Computed values

Crystal & Space group & Case & Method & Remark & Result & observed \\
\hline
orthorhombic F & Pbca, orthorhombic & - & DFT-LDA & - & electron effective mass 2.60 m_e & - \\
VMo2S4 & C2/m & -1.2% uniaxial strain along [001] & GGA-PBEsol & - & magnetic moment 0.2 μB/atom & - \\
tetragonal Mg$_2$GePbP$_4$ & I$\bar{4}$, tetragonal & - & SevenNet-0 (machine-learned potential) & - & shear modulus (Hill average) 15.83 GPa; Young's modulus (Hill average) 42.94 GPa; elastic constant C11 65.49 GPa; elastic constant C12 44.52 GPa; elastic constant C13 41.71 GPa; elastic constant C33 62.60 GPa & - \\
tetragonal CdZn$_3$Se$_4$ & I$\bar{4}$2m, tetragonal & - & HSE & - & volume 24 Å³/atom & - \\
tetragonal MnPd$_8$ & I4/mmm, tetragonal & - & GGA-PBEsol & - & volume 14 Å³/atom & - \\
tetragonal Pb$_5$Ge$_3$O$_8$ & I4mm, tetragonal & - & r²SCAN & - & onset of strong absorption (10 per μm) 2.850 eV; reflectance at 589 nm 24.50 %; refractive index at 589 nm 2.954; extinction coefficient at 589 nm 0.127; refractive index at 193 nm 1.697; extinction coefficient at 193 nm 1.482 & - \\
tetragonal Ta$_2$Ir$_5$RuSi$_4$ & I4/mmm, tetragonal & - & r2SCAN+SOC & - & formation energy -0.6 eV/atom & - \\
tetragonal Al$_5$PSb$_4$ & I$\bar{4}$, tetragonal & under 3 GPa & PET-OMAD-S (machine-learned potential) & - & elastic constant C44 39.06 GPa; Poisson's ratio (Hill average) 0.314; longitudinal speed of sound in a polycrystal 5.052 km/s; transverse speed of sound in a polycrystal 2.631 km/s; elastic Debye temperature 296.7 K & - \\
monoclinic Ba$_2$GeSe$_4$ & P2$_1$/m, monoclinic & (100) plane strained biaxially by +2% & r²SCAN & - & theoretical smallest direct gap 1.960 eV & - \\
trigonal Ta$_2$MoS$_4$Se$_2$ & P3m1, trigonal & - & HSE06+D3(BJ) & doubtful: it includes the strain energy of another functional's geometry & formation energy -1.1 eV/atom & - \\
triclinic Cr$_3$Se$_4$ & P$\bar{1}$, triclinic & (001) plane strained biaxially by +1.5% & GGA-PBEsol & - & lattice constant a 3.532 Å; lattice constant b 6.351 Å; lattice constant c 6.617 Å; density 6.195 g/cm³; mean distance to the nearest neighbour 2.478 Å; shortest distance from Cr to its first shell of neighbours 2.451 Å & unstrained Cr3Se4 (monoclinic, NiAs-related, C2/m): density = 5.818 g/cm³ (X-ray density, X-ray diffraction) \\
Pb2FeSbO6 & Fm-3m & - & r²SCAN & not the ground state; doubtful & hole mass (harmonic mean over directions) 0.667 m_e & - \\
orthorhombic SnPbSi$_6$C$_4$Ge$_4$ & Amm2, orthorhombic & - & HSE & - & theoretical band gap 0.0 eV & - \\
orthorhombic Co$_2$Pd$_2$Pt$_3$ & Imm2, orthorhombic & - & HSE & - & magnetic moment 0.9 μB/atom & - \\
cubic TiAg & Pm$\bar{3}$m, cubic & - & RPA@PBEsol & doubtful: it includes the strain energy of another functional's geometry & formation energy 0.1 eV/atom & TiAg (P4/nmm): formation enthalpy = -3.199 kJ/mol, or -0.01658 eV/atom (powder, direct synthesis calorimetry) \\
orthorhombic TiNbRh$_6$Pb$_4$ & Cmmm, orthorhombic & - & GGA-PBEsol & - & density of states within about 0.4 eV of the Fermi level 0.739 states/eV per atom; shear modulus (Hill average) 32.53 GPa; Young's modulus (Hill average) 91.20 GPa; Poisson's ratio (Hill average) 0.402; longitudinal speed of sound in a polycrystal 3.944 km/s; transverse speed of sound in a polycrystal 1.598 km/s & - \\